compound	space group	system	method	remark	result	lab value
rock-salt vanadium monocarbide	Fm-3m, cubic	-	RPBE	-	cell volume per atom 9.1 Å³ per atom	volume 9.14 Å³/atom (diffraction)
willemite-II Si3N4	I-43d	-3% biaxial strain in the (111) plane	MACE-MPA-0 (machine-learned potential)	-	cell volume per atom 9.3 Å³ per atom	unstrained Si3N4 (P63/m): volume 10.39 Å³/atom (150 K, diffraction)
Ti$_2$Nb$_2$Co$_5$Ni	P4/mmm, tetragonal	-	SevenNet-0 (machine-learned potential)	-	cell volume per atom 13.3 Å³ per atom	-
PtSe$_2$ (platinum(IV) selenide)	-	2D sheet, -0.75% biaxial strain in its plane	PET-OMat-S (machine-learned potential)	-	energy relative to the unstrained structure 1.192 meV/atom; mean in-plane 2D stress (positive = tensile) -0.632 N/m	-
ordered InGa$_{0.5}$Al$_{0.5}$O$_3$	R3, rhombohedral	+2.4% biaxial strain in the (0001) plane, other dimensions held	SevenNet-l3i5 (machine-learned potential)	-	energy relative to the unstrained structure 18.16 meV/atom; ⟨σ$_∥$⟩ (tension positive) 10.21 GPa	-
YSc$_2$AlN$_4$	I-4m2, tetragonal	-	revPBE	-	calculated E$_g$^dir 0.412 eV	-
ordered Ga$_{0.25}$Al$_{0.75}$As	Amm2, orthorhombic	-	PBEsol	doubtful: the k-mesh, or the interpolation on it, may be too coarse	ε(0) 12.5	-
Zr$_4$Ti$_3$N$_7$	C2/m, monoclinic	+2% biaxial strain in the (001) plane	PBEsol	-	a 13.94 angstrom; cell length b 3.179 angstrom; lattice parameter c 7.568 angstrom; density 6.504 g/cc; mean NN distance 2.187 angstrom; shortest Ti–X distance (X in the first shell) 2.132 angstrom	-